Hf3Zr3Al6C10 (P-3m1) was studied in DFT (PBE), where its D(E) averaged from about 0.4 eV below to about 0.4 eV above EF equals 0.090 states/eV per atom.
Within PBE+D3(BJ), Hg3AsSe4I (P63mc) (+1.12% shear strain between [1-100] and [11-20]) is found to have a mean nearest-neighbour distance of 2.596 Å, a shortest Se–X distance (X in the first shell) of 2.439 Å and a distance from Se to its farthest first-shell neighbor of 2.689 Å.
Within PBE+D3(BJ), SbVAs2Cl2 (P-6m2) is found to have a maximum local spin moment of 0.727 Bohr magnetons.
Within DFT-LDA, Pb2ZrTiO6 (Pmm2) is found to have an E_form of -2.7 eV/atom.
Within r²SCAN+rVV10, SnReSe2Te2 (Pm) is found to have a D(E) averaged from about 0.2 eV below to about 0.2 eV above EF of 0.442 states/eV per atom.
epsilon-FeSi (P213) (-1% uniaxial strain along [001]) was studied in HSEsol (remark: doubtful: the k-points may have missed a band edge, or a crossing of bands), where its computed E_gap equals 1.4 eV. Measurements on unstrained FeSi (B20, P213) find a band gap of 0.05 eV (at low temperature, approximate).
Co2NiCu2Al5 (P4mm) ((001) biaxial strain, ε = -1.5%) was studied in DFT (PBEsol), where its lattice strain perpendicular to the (001) planes equals 1.850 %.
Within DFT-LDA, a 2D sheet of MoSe2 (uniaxial ΔL/L0 = +2.4% along the in-plane direction orthogonal to a shortest lattice vector) is found to have a hole effective mass (harmonic mean over directions) of 0.623 mₑ, an E_strained − E_unstrained of 6.090 meV per atom and a σ2D (uniaxial, tensile positive) of 2.601 N/m.
Within GW (G₀W₀@PBE), YNbO4 (P-4m2) is found to have a computed E_gap of 2.8 eV. As measured, YNbO4 (C2/c) has a band gap of 4.1 eV.
Within PET-OMAD-S (machine-learned potential), GeSi2O6 (C2) ((100) biaxial strain, ε = +0.8%) is found to have an E_strained − E_unstrained of 0.423 meV per atom and a mean in-plane normal stress in the tension-positive convention of 0.663 GPa.
Within optB88-vdW, defect chalcopyrite ZnGa2Se4 (I-4) is found to have a computed E_gap of 1.3 eV. When it is measured, the band gap is 2.2 eV (defect chalcopyrite, 298 K, approximate).
SrBaZr2O6 (Amm2) was studied in DFT (r2SCAN), where its mean atomic volume equals 15 Å^3/atom.
Within HSE06@PBE, wurtzite GaP (P6_3mc) is found to have a computed direct band gap of 2.156 eV. As measured, GaP (wurtzite, P63mc) has a band gap of 2.13 eV (nanostructure, 4 K).
Within DFT (PBEsol), Na4Au2SbAs (Amm2) (remark: doubtful) is found to have a CBM effective mass of 0.13 mₑ.
monoclinic WO3 (P2_1/c) (uniaxial strain ε = -1.6% along [001]) was studied in HSE06@PBE (remark: doubtful: the cells may differ in a second way, such as a distortion that only some of them made, so their differences needn't come from the stated change), where its computed direct band gap equals 2.990 eV. In the lab, unstrained WO3 (P21/c) shows a smallest direct gap of 3.5 eV (direct optical gap, photoelectrochemical).
Zr2SiGeO8 (Pmmm) ((010) biaxial strain, ε = -0.5%) was studied in rigid-ion Morse (force field), where its mean atomic volume equals 11 Å^3/atom.
ordered Ta0.25Nb0.75N (Pmm2) was studied in PET-MAD-S 1.6 (machine-learned potential), where its bulk elastic modulus equals 292 GPa.
SnGe3Si2N8 (Imm2) (+2% biaxial strain in the (001) plane) was studied in SCAN, where its hole effective mass (harmonic mean over directions) equals 0.933 mₑ.
Within DFT (PBEsol), HfZr2O6 (P-3m1) (at 2 GPa) is found to have a hole effective mass (harmonic mean over directions) of 0.705 mₑ.
Within revPBE, cubic GaAs (uniaxial strain ε = -3% along [111]) (remark: without LO-TO splitting) is found to have a top zone-centre optical mode of 264 cm⁻¹. When unstrained GaAs (F-43m) is measured, the highest zone-centre phonon is 268.2 cm⁻¹ (far-infrared ellipsometry).
Within DFT (r2SCAN), CaYGaO4 (I4mm) (remark: doubtful: it includes the strain energy of another functional's geometry) is found to have an E_form of -3.0 eV/atom.
Within MACE-MPA-0+D3(BJ) (machine-learned potential), ZnSnO3 (C2/m) (uniaxial strain ε = +2.4% along [010]) is found to have an E_strained − E_unstrained of 4.279 meV per atom and a σ (uniaxial, tension positive) of 4.567 GPa.
Within DFT (PBE), ZrTaCSi (R3m) (at 3 GPa) is found to have a (V − V0)/V0 of -1.661 %.
W2Mo2SeTe7 (P3m1) (-3% biaxial strain in the (0001) plane) was studied in rev-vdW-DF2, where its mean in-plane normal stress in the tension-positive convention equals -5.386 GPa.